At the DFT (r2SCAN) level, the Fe$_{Cu}$ defect in hexagonal beta-CuCNS (1 out of 8) shows a calculated largest energy gap near the Fermi level of 1.163 eV and a calculated ε(lowest unoccupied) − ε(highest occupied) of 1.163 eV. In experiments on undoped CuCNS (P63mc), the band gap is 3.6 eV.

At the DFT (r2SCAN) level, the Sb$_{Se}$ defect (site 4 of 4) in Pb$_7$MgSe$_8$ [C2/m] (6.25% Sb substitution) shows a calculated largest energy gap near the Fermi level of 0.641 eV and a calculated ε(lowest unoccupied) − ε(highest occupied) of 0.000 eV.

At the DFT (PBEsol) level, the Se$_{S}$ defect (5-fold site) in AgLaBaS$_3$ [Cmcm] (1 out of 18) shows a calculated largest energy gap near the Fermi level of 1.680 eV and a calculated ε(lowest unoccupied) − ε(highest occupied) of 1.680 eV.

According to hybrid DFT (HSE06), the Ta$_{Pt}$ defect in PtN$_2$ [Pa$\bar{3}$] (1 out of 8) (remark: doubtful) has a calculated largest energy gap near the Fermi level of 0.437 eV.

According to hybrid DFT (HSE06), AlGa$_4$As$_2$Sb$_3$ [Cm] has a calculated largest energy gap near the Fermi level of 0.794 eV and a calculated ε(lowest unoccupied) − ε(highest occupied) of 0.794 eV.

According to M05, the Se$_{O}$ defect (next to 2 Si) in Bi$_2$Si$_3$O$_9$ [P6$_3$/m] (1 out of 18) has a calculated largest energy gap near the Fermi level of 5.240 eV and a calculated ε(lowest unoccupied) − ε(highest occupied) of 5.240 eV.

According to HSE06+D3(BJ), Cu$_2$As$_2$ClF$_9$ [P1] (two dopants in close proximity) (remark: not the ground state; doubtful) has a calculated largest energy gap near the Fermi level of 3.952 eV.

At the HISS level, the V$_{Cd}^{0}$ defect (site 1 of 2) in ordered Cd$_{0.5}$Zn$_{0.5}$S [Cm] (32-atom supercell) shows a calculated largest energy gap near the Fermi level of 2.312 eV, a calculated ε(lowest unoccupied) − ε(highest occupied) of 0.379 eV, a total spin magnetic moment of the cell of 2 Bohr magnetons and a maximum local spin moment of 0.537 Bohr magnetons.

According to DD-RSH-CAM, the P$_{O}$ defect (site 2 of 3) in Ti$_2$LaKO$_6$ [Imm2] (1 out of 24) has a calculated largest energy gap near the Fermi level of 2.269 eV, a calculated ε(lowest unoccupied) − ε(highest occupied) of 2.269 eV, a total spin magnetic moment of the cell of 1 Bohr magnetons and a maximum local spin moment of 0.480 Bohr magnetons.

At the hybrid DFT (HSE06) level, monoclinic FeAsO$_4$ (remark: not the ground state) shows a calculated largest energy gap near the Fermi level of 3.739 eV, a calculated ε(lowest unoccupied) − ε(highest occupied) of 3.739 eV and a maximum local spin moment of 4.096 Bohr magnetons. When it is measured, the ordered moment is 4.01 μB (for Fe, 4.2 K, time-of-flight neutron powder diffraction).

At the hybrid DFT (HSE06) level, the Cl$_{Br}$ defect (next to 1 Pd) in HgPdCs$_2$Br$_6$ [I4/mmm] (1 out of 24) shows a calculated largest energy gap near the Fermi level of 2.577 eV and a calculated ε(lowest unoccupied) − ε(highest occupied) of 2.577 eV.

According to DD-RSH-CAM, the Cd$_{Ca}$ defect in CaSrPI [R3m] (1 out of 7) has a calculated largest energy gap near the Fermi level of 2.707 eV and a calculated ε(lowest unoccupied) − ε(highest occupied) of 2.707 eV.

At the HSE06+D3(BJ) level, the Ga$_{Mo}$ defect in 2H-MoSe$_2$ (1 out of 8) shows a calculated largest energy gap near the Fermi level of 0.518 eV, a calculated ε(lowest unoccupied) − ε(highest occupied) of 0.021 eV and a maximum local spin moment of 0.202 Bohr magnetons. In the lab, undoped MoSe2 (2H, P63/mmc) shows a band gap of 1.1 eV (indirect, bulk).

According to hybrid DFT (HSE06), the Mg$_{Al}$ defect in AlGa$_3$In$_2$Sb$_6$ [Pm] (1 out of 4) has a calculated largest energy gap near the Fermi level of 0.439 eV and a calculated ε(lowest unoccupied) − ε(highest occupied) of 0.000 eV.

According to hybrid DFT (HSE06), the Zn$_{Cd}$ defect (4-fold site) in Cd$_2$OS [Pnma] (1 out of 16) has a calculated largest energy gap near the Fermi level of 1.260 eV and a calculated ε(lowest unoccupied) − ε(highest occupied) of 1.260 eV.

According to hybrid DFT (HSE06), ZrNa$_2$Se$_3$ [C2/m] has a calculated largest energy gap near the Fermi level of 2.218 eV and a calculated ε(lowest unoccupied) − ε(highest occupied) of 2.218 eV.